How well do first-principles methods describe CePd2Si2 (I4/mmm)?

### Lattice constant a
| source | value | notes |
|---|---|---|
| PBEsol | 4.132 Å | calculated |
| lab | 4.221 Å | 4.2 K, neutron powder diffraction |

### Band gap
| source | value | notes |
|---|---|---|
| HISS | 0.00 eV | calculated |
| HSE06 | 0.00 eV | calculated |
| PBE+U | 0.00 eV | calculated |
| LDA (VWN) | 0.00 eV | calculated |
| PBEsol+SOC | 0.00 eV | calculated |
| LAK | 0.00 eV | calculated |
| PBEsol | 0.00 eV | calculated |
| N12 | 0.00 eV | calculated |
| PW91 | 0.00 eV | calculated |
| r²SCAN | 0.00 eV | calculated |
| lab | 0 eV | a metal, no gap |

### Lattice constant c
| source | value | notes |
|---|---|---|
| PBEsol | 9.99 Å | calculated |
| lab | 9.88 Å | ThCr2Si2 type |
| lab | 9.889 Å | 293 K, neutron powder diffraction |